Calculated properties

At the PBE level, YNi2Si2 (yttrium nickel silicide) in I4/mmm, no. 139 (at a pressure of 2 GPa) shows a density of electronic states g(E) within roughly 0.2 eV on either side of the Fermi level of 0.601 states/eV per atom.

According to PET-OMAD-S (machine-learned potential), hafnium titanate in I-4m2, no. 119 (+1% uniaxial deformation along [001]) has a lowest ω_opt(Γ) (< 0 if imaginary) of -73.39 1/cm.

Measurements on Si0.75Ge0.25 (diamond-type random alloy, Fd-3m) find a highest zone-centre phonon of 502 cm⁻¹ (film, 300 K, Raman scattering). According to Tersoff (force field), GeSi3 in P-6m2 (+1.5% biaxial strain in the (11-20) plane, other dimensions held) (remark: without LO-TO splitting) has a maximum zone-center phonon frequency (no LO-TO splitting) of 504 1/cm.

At the r2SCAN level, PbSnC2 (lead tin carbide) in P3m1, no. 156 shows a bulk modulus K of 115 GPa.

At the LDA level, a 2D slab of MoReS4 (molybdenum rhenium sulfide) (-0.5% uniaxial strain along the shortest lattice vector) shows a density of electronic states g(E) within roughly 0.2 eV on either side of the Fermi level of 0.480 states/eV per atom.

At the PBEsol level, the Ti-Mo compound TiMo in R-3m, no. 166 shows a formation energy from the elements of 0.18 eV per atom.

According to LDA, W2MoN3 (tungsten molybdenum nitride) in P-6m2, no. 187 has a formation energy from the elements of -0.60 eV per atom.

At the HSE06@PBE level, aragonite-type strontium carbonate shows a calculated bandgap energy of 6.52 eV.